{"formula": "Hf1 Pd2 Pt1", "sg": "I4/mmm", "case": "(100)-oriented surface, film 4.0 angstroms in thickness", "xc": "rev-vdW-DF2", "theoretical band gap [eV]": 0.0}
{"formula": "Ga2 Se4 Zn1", "sg": "Fd-3m", "xc": "B3PW91", "theoretical band gap [eV]": 1.6, "experiment": "Ga2 Se4 Zn1 (defective stannite, I-42m): band gap 2.32 eV (single crystal, 298 K, optical absorption)"}
{"formula": "Zr4GaSi", "case": "(101) film, about 8 Å thick (on the ordered crystal's own axes), with Sn for the outermost Ga", "xc": "HSE06", "theoretical band gap [eV]": 0.0}
{"formula": "ordered BaCd0.5Zn0.5OS", "sg": "P3m1", "case": "(11-20)-oriented surface, film 4.1 angstroms in thickness", "xc": "HISS", "theoretical band gap [eV]": 4.0}
{"formula": "AgAlS2", "sg": "Pna21", "xc": "HSE06", "theoretical band gap [eV]": 3.3, "experiment": "AgAlS2 (I-42d): band gap 3.13 eV (single crystal, room-temperature gap)"}
{"formula": "Au2In", "case": "(101) film, about 9 Å thick, with Bi for the outermost In", "xc": "HSE12", "theoretical band gap [eV]": 0.0}
{"formula": "Cu2In2Sb", "sg": "C2/m", "xc": "optB86b-vdW", "theoretical band gap [eV]": 0.0}
{"formula": "Se2 Ti1", "sg": "Fd-3m", "case": "(001)-oriented surface, film 7.5 angstroms in thickness", "xc": "HISS", "theoretical band gap [eV]": 0.8, "experiment": "bulk Se2 Ti1 (1T, normal state (1x1x1), P-3m1): band gap 0.08 eV (300 K, ARPES)"}
{"formula": "scheelite-type RbO4I", "case": "(100)-oriented surface, film 9.0 angstroms in thickness", "xc": "HSE06", "remark": "doubtful: two programs disagree under PBEsol", "theoretical band gap [eV]": 4.1}
{"formula": "P1 Pt2 Te3", "sg": "P-3m1", "xc": "HSE12", "theoretical band gap [eV]": 0.0}
{"formula": "alpha-Mg2C3", "case": "(100)-oriented surface, film 15.8 angstroms in thickness", "xc": "PBEsol", "theoretical band gap [eV]": 1.4}
{"formula": "Cu1 P1 Se1", "sg": "Pnma", "xc": "r2SCAN-L", "theoretical band gap [eV]": 0.0}